First-principles data

Crystal; Symmetry; Theory; Volume per atom [Å³ per atom]; experimental value
YMgAu2Al2; P-3m1; r²SCAN; 19.4; -
monoclinic H3 I1 Si1; P2_1/c, no. 14; r2SCAN+rVV10; 19.0; volume = 19.59 Å³/atom (diffraction)
Ba2YAlS5; Cmc21; r2SCAN+rVV10; 26.0; -
rhombohedral Ba2 Bi1 Ca1 O6; R-3, no. 148; r²SCAN; 16.2; -
orthorhombic Pu1 Se5 Y4; Immm, no. 71; r²SCAN; 24.2; -
tetragonal Cu4 Mg1 Y5; P4/mmm, no. 123; r²SCAN; 22.2; -
Sr3Mg2Ga9; Immm; r²SCAN; 21.6; -
orthorhombic Fe4 Ni3 Pt1; Pmma, no. 51; r²SCAN; 11.9; -
monoclinic Co1 Ga1 O6 Te1; C2/c, no. 15; r2SCAN+U; 10.4; -
monoclinic Mn2 Nd5 O12; C2/m, no. 12; r2SCAN+U; 14.1; -
orthorhombic Ba2 Sn1; Pnma, no. 62; r²SCAN; 44.4; -
hexagonal Cr1 Ir6 Mn1; P-6m2, no. 187; r²SCAN; 13.8; -
monoclinic Cs2 Np1 Pb1 S4; P2/m, no. 10; r2SCAN+rVV10; 30.6; -
tetragonal Al1 Ge2 Pd1 Sr1; I-4m2, no. 119; r²SCAN; 19.9; -
monoclinic Ag1 Cu1 O6 P2; C2/c, no. 15; r²SCAN; 13.0; -
monoclinic Ca1 Pd2 Si3; C2/m, no. 12; r²SCAN; 16.8; -
orthorhombic Hf5 Ir6 Sc1; Immm, no. 71; r²SCAN; 17.2; -
orthorhombic Ca2 Cu1 Ga1 Rh1; Imm2, no. 44; r²SCAN; 20.5; -
orthorhombic Rh1 Si3 Y3; Pnma, no. 62; r²SCAN; 19.9; -
trigonal Br6 K1 Pb1 Tb1; P-31c, no. 163; r2SCAN+rVV10; 36.7; -
Na3Tc2O6; C2/m; r²SCAN; 12.3; -
monoclinic Cs1 S4 Sr1 Ta1; P2_1/m, no. 11; r2SCAN+rVV10; 31.0; -
trigonal Co2 Cu1 Ni3; P-3m1, no. 164; r²SCAN; 10.8; -
orthorhombic Br1 Fe1 I2; Imm2, no. 44; r2SCAN+U+rVV10; 34.2; -